NbSn₃Se₈ (P-3m1, #164) by rev-vdW-DF2 → volume 25.1 Å³/atom
PtGeNiSi₃ (Pm, #6) by SevenNet-0 (machine-learned potential) → formation energy -0.28 eV/atom
Y₄AlS₃ (I4/mmm, #139), lattice parameters set to Y₄InS₃ values by HSEsol → bulk modulus 74 GPa
C₂H₆Zn (P2₁/c, #14), P = 2 GPa by evGW@r2SCAN → calculated smallest direct gap 7.396 eV
ordered Hf₀.₁₂₅Ti₀.₈₇₅S (P-6m2, #187) by rev-vdW-DF2 (remark: doubtful: the average over energy may be far from the value at the Fermi level itself, and can even change the other way) → density of states within about 0.4 eV of the Fermi level 0.326 states/eV per atom
CsHg₂TlTe₄ (I222, #23) by DFT (PBEsol) → transverse speed of sound in a polycrystal 0.971 km/s, elastic Debye temperature 95.13 K
La4Ni6Pt2SiGe7 (I-42m) by DFT (PBEsol) → bulk modulus 131 GPa
Hf₃FeCo₂ (P4/mmm, #123) by PET-OMat-S (machine-learned potential) (remark: without LO-TO splitting) → highest zone-center phonon 204 cm-1
Mg₂BeCd₃Te₆ (P3m1, #156), biaxially strained by -1% in the (0001) plane by DFT (PBEsol) → volume 31.6 Å³/atom
CrRuIrGa (R3m, #160), +1% uniaxial deformation along [1-100] by DFT (PBEsol) → calculated band gap 0.00 eV
Ti₄Ru₅Al (P4/mmm, #123), +1.2% uniaxial deformation along [100] by r2SCAN meta-GGA → density of states within about 0.2 eV of the Fermi level 0.229 states/eV per atom, energy relative to the unstrained cell 2.212 meV/atom, uniaxial stress, positive in tension 4.592 GPa
Li2NiO2 (P-3m1), spins parallel by HSE06 hybrid DFT → calculated band gap 4.93 eV
Pd₆SbTe₂ (I4mm, #107), +1% (001) biaxial strain, out-of-plane dimension fixed by PBEsol+DMFT → largest lasting moment of a d shell in the paramagnet 0.023 μB, largest instantaneous moment of a d shell 0.723 μB, mass enhancement of the quasiparticles 1.040
InGa₅BSb₇ (R3m, #160) by r2SCAN meta-GGA → density of states within about 0.4 eV of the Fermi level 0.049 states/eV per atom
C₈H₁₀P₂ (P2₁/c, #14) by HSE06+D3(BJ) (remark: doubtful) → hole mass (harmonic mean over directions) 3.282 m_e
Sr₂NCl (Fd-3m, #227) by HSE06 hybrid DFT → volume 22.9 Å³/atom [expt.: Sr2NCl (R-3m): volume = 22.81 Å³/atom (diffraction)]
Hf₃SSe₅ (P31m, #157) by DFT-LDA (remark: doubtful: the gap is so narrow that the bands may be inverted) → electron effective mass 0.39 m_e
C₆H₄BrNO (P2₁/c, #14), P = 2 GPa by DFT-LDA (remark: doubtful) → electron effective mass 5.24 m_e
IrRhGa4 (P4/mmm) by DFT (PBEsol) → density of states within about 0.2 eV of the Fermi level 0.465 states/eV per atom
ordered Zr₀.₇₅Ti₀.₂₅Se₂ (Cmmm, #65) by WC (remark: doubtful: it includes the strain energy of another functional's geometry) → formation energy -1.14 eV/atom
LaCo₂ (Fd-3m, #227), FM by r2SCAN meta-GGA (remark: doubtful) → magnetic moment 0.51 μB/atom
Y3SiC (Pm-3m) by PBEsol+SOC → calculated band gap 0.00 eV
Mn₄Rh₄CoIr₃Si₄ (P-43m, #215) by HSE06 hybrid DFT → density of states within about 0.4 eV of the Fermi level 0.154 states/eV per atom, spin polarisation near the Fermi level 86.68 %, largest spin moment on one atom 4.000 μB
LiVPtCd (F-43m) by optB88-vdW → formation energy -0.20 eV/atom
ordered Ga₀.₄Al₀.₆P₀.₂As₀.₈ (Imm2, #44) by r2SCAN meta-GGA → hole mass (harmonic mean over directions) 0.232 m_e
CClN (Pmmn) by DFT-LDA (remark: without LO-TO splitting) → highest zone-center phonon 2244 cm-1 [expt.: highest zone-centre phonon = 2210 cm⁻¹ (polycrystal, 78 K, Raman)]
ordered In₁.₅Ga₁.₅NAs₂ (P3m1, #156) by DFT (PBEsol) → volume 20.9 Å³/atom
CaO (Pm-3m, #221), P = 6 GPa by rigid-ion Morse (force field) → volume 11.5 Å³/atom [expt.: CaO (Fm-3m) at ambient pressure: volume = 13.92 Å³/atom (300 K, diffraction)]
C6H6In2F2S4 (P-1), at 1 GPa by HSE06+D3 → density 2.710 g/cm³, mean distance to the nearest neighbour 1.380 Å, mean distance from the S site to its first shell of neighbours 1.344 Å
Sc₄AsSb₂Bi (P2/m, #10), P = 0.5 GPa by PET-MAD-S 1.6 (machine-learned potential) → volume 24.4 Å³/atom
TlGeS₃ (P-31m, #162) by vdW-DF3-opt2 → volume 23.3 Å³/atom
Sc₃GaAl₃N₇ (R3m, #160) by rSCAN → hole mass (harmonic mean over directions) 0.663 m_e